formula & space group & system & method & remark & result & experimental value \\
\hline
HfSnO4 & I-4m2 & - & DFT (r2SCAN) & - & static dielectric constant κ 10 & - \\
Zn$_2$SnGeN$_4$ & I$\bar{4}$ & - & DFT (r2SCAN) & - & frequency of the highest polar LO mode 756 cm⁻¹ & - \\
ilmenite-type MgTiO$_3$ & - & - & DFT (r2SCAN) & - & valence band edge slope dE_v/dT at 300 K with fixed lattice parameters 0.36 meV/K; VBM ZPR (fixed lattice) 367 meV; VBM renormalization at 300 K without thermal expansion 419 meV & - \\
Tl$_2$MnHf$_2$Se$_6$ & C2/m & - & r²SCAN+rVV10 & - & Hf a-axis RMS displacement at 298 K 0.096 Å; root-mean-square displacement of hafnium atoms along b at 298 K 0.099 Å; rms displacement of Hf along c at 298 K 0.112 Å; Se a-axis RMS displacement at 298 K 0.101 Å; root-mean-square displacement of selenium atoms along b at 298 K 0.099 Å; rms displacement of Se along c at 298 K 0.109 Å & - \\
Y$_3$ScO$_6$ & R$\bar{3}$ & - & DFT (r2SCAN) & - & per-axis u$_{rms}$ of O at T = 0 K 5.5 pm; per-axis u$_{rms}$ of O at T = 300 K 7.7 pm; per-axis u$_{rms}$ of Sc at T = 0 K 4.0 pm; per-axis u$_{rms}$ of Sc at T = 300 K 6.6 pm; per-axis u$_{rms}$ of Y at T = 0 K 3.4 pm; per-axis u$_{rms}$ of Y at T = 300 K 6.4 pm & - \\
AgRhS2 & R-3m & - & r²SCAN + spin-orbit coupling & The undoped crystal's own electrons and holes change the coefficient by 10 μV/K or more up to 10¹⁸ per cm³ at 600 K and up to 10¹⁹ at 900 K, and the second set's often at heavier doping and lower temperature too. Those values, of which some even have their sign reversed, hang on the gap, and on giving electrons and holes the same relaxation time. r2SCAN usually makes a gap too narrow. HSE06 gives these bands a gap of 1.64 eV & undoped Seebeck coefficient α at 600 K (scattering rate ∝ DOS) -765 μV/K; undoped Seebeck coefficient α at 900 K (scattering rate ∝ DOS) -523 μV/K & - \\
monoclinic Ba$_2$CoSi$_2$O$_7$ & - & at 600 K & r²SCAN+U & - & lattice thermal conductivity along the a axis within a single 100 nm grain 1.7 W/(m·K); κ$_L$ along b in a single 100 nm grain 1.1 W/(m·K); lattice thermal conductivity along the c axis within a single 100 nm grain 1.7 W/(m·K) & - \\
Fe$_6$AlGe & P4/mmm & - & DFT (r2SCAN) & without LO-TO splitting & maximum zone-center phonon frequency (no LO-TO splitting) 359 cm⁻¹ & - \\
Sr$_2$Al$_2$SiO$_7$ & P2$_1$ & at 300 K & DFT (r2SCAN) & - & a-axis phonon thermal conductivity κ$_{ph}$ 3.4 W/(m·K); κ$_{lat}$ (b axis) 4.4 W/(m·K); lattice thermal conductivity κ$_l$ in the c direction 4.2 W/(m·K) & - \\
BiInSe$_3$ & Cmc2$_1$ & mobile holes (h⁺) & r²SCAN + spin-orbit coupling & The undoped crystal's own electrons and holes change the coefficient by 10 μV/K or more up to 10¹⁸ per cm³ at 900 K, and the second set's often at heavier doping and lower temperature too. Those values hang on the gap, and on giving electrons and holes the same relaxation time. r2SCAN usually makes a gap too narrow. HSE06 gives these bands a gap of 1.15 eV & Seebeck coefficient at 600 K and a carrier concentration of 1e+18 cm⁻³ 652 μV/K; Seebeck coefficient at 600 K and a carrier concentration of 1e+19 cm⁻³ 456 μV/K; Seebeck coefficient at 600 K and a carrier concentration of 1e+20 cm⁻³ 268 μV/K; Seebeck coefficient at 600 K and a carrier concentration of 1e+21 cm⁻³ 106 μV/K & - \\
NiP$_2$Se$_6$ & C2 & electrons in the conduction band & r²SCAN + spin-orbit coupling & The undoped crystal's own electrons and holes change the coefficient by 10 μV/K or more up to 10¹⁹ per cm³ at 300 K, up to 10²⁰ at 600 K and up to 10²¹ at 900 K, and the second set's often at heavier doping and lower temperature too. Those values hang on the gap, and on giving electrons and holes the same relaxation time. r2SCAN usually makes a gap too narrow. HSE06 gives these bands a gap of 0.56 eV & (PF/τ)_max (300 K) 17 ×10¹⁰ W/(m K² s); (PF/τ)_max (600 K) 32 ×10¹⁰ W/(m K² s); (PF/τ)_max (900 K) 34 ×10¹⁰ W/(m K² s) & - \\
ZrFeSi & Pnma & - & DFT (r2SCAN) & without LO-TO splitting & maximum zone-center phonon frequency (no LO-TO splitting) 386 cm⁻¹ & - \\
ZnMnTe$_2$ & P$\bar{4}$m2 & - & r²SCAN+rVV10 & - & constant-volume specific heat (Cv, 298 K) 0.256 J/g·K & - \\
Na4SnSe4 & P-421c & at 300 K & r²SCAN+rVV10 & - & Λ$_{median}$ of heat-carrying phonons 10 nm; median v$_g$ of heat-carrying phonons 1.6 km s⁻¹; median τ of heat-carrying phonons 5.8 ps & - \\
NaAg3O2 & Ibam & - & DFT (r2SCAN) & - & high-frequency dielectric constant ε$_∞$ 6.05; ionic permittivity 1.93; refraction index 2.46; birefringence δ 0.179; optical reflectivity at photon energies below E$_g$ 0.178; α$_{el}$ 14.2 Å³ per formula unit & - \\
CaZn$_2$Sb$_2$ & P$\bar{3}$m1 & mobile holes (h⁺) & HSE06 + spin-orbit coupling & - & (PF/τ)_max (300 K) 3.9 ×10¹⁰ W/(m K² s); (PF/τ)_max (600 K) 10 ×10¹⁰ W/(m K² s); (PF/τ)_max (900 K) 18 ×10¹⁰ W/(m K² s) & - \\
Ca3FeRhO6 & R-3c & - & r²SCAN+U and HSE06 & - & frequency of the highest polar LO mode 685 cm⁻¹ & - \\
K$_2$TeS$_3$ & P2$_1$/c & at 300 K & r²SCAN+rVV10 & - & frequency ω at which the normalized cumulative κ$_L$ reaches 50% 28 cm⁻¹; frequency ω at which the normalized cumulative κ$_L$ reaches 90% 89 cm⁻¹ & - \\
LaRuSi$_3$ & I4mm & - & DFT (r2SCAN) & - & resistivity at 300 K with current parallel to a 32 uOhm cm; c-axis resistivity at 300 K 21 uOhm cm & - \\
CuAlSeS & Cc & - & DFT (r2SCAN) & - & conduction-band Fröhlich electron–phonon coupling constant 0.278; stabilisation energy of the electron polaron 13 meV; electron effective mass including polaronic renormalisation 0.21 m0; Frohlich coupling strength for holes 0.581; stabilisation energy of the hole polaron 27 meV; average LO phonon energy 47 meV & - \\
Nb$_4$SiTe$_4$ & Pbam & at 300 K & r²SCAN+rVV10 & metallic, and in good metals electrons carry most of the heat; the lattice part leaves out scattering by electrons, so may be too high & a-axis phonon thermal conductivity κ$_{ph}$ 1.3 W/(m·K); κ$_{lat}$ (b axis) 1.2 W/(m·K); lattice thermal conductivity κ$_l$ in the c direction 20 W/(m·K) & thermal conductivity = 1.1 W/(m K) (polycrystal, 295 K, four-contact method) \\
CdIn$_4$As$_4$Se & R3m & - & HSE06 + spin-orbit coupling & - & undoped Seebeck coefficient α at 300 K (scattering rate ∝ DOS) -569 μV/K; undoped Seebeck coefficient α at 600 K (scattering rate ∝ DOS) -274 μV/K; undoped Seebeck coefficient α at 900 K (scattering rate ∝ DOS) -180 μV/K & - \\
NaHgPO$_4$ & Cmcm & - & DFT (r2SCAN) & without LO-TO splitting & maximum zone-center phonon frequency (no LO-TO splitting) 1067 cm⁻¹ & - \\
calcite-type GaBO$_3$ & - & at 600 K & DFT (r2SCAN) & - & frequency ω at which the normalized cumulative κ$_L$ reaches 50% 130 cm⁻¹; frequency ω at which the normalized cumulative κ$_L$ reaches 90% 334 cm⁻¹ & - \\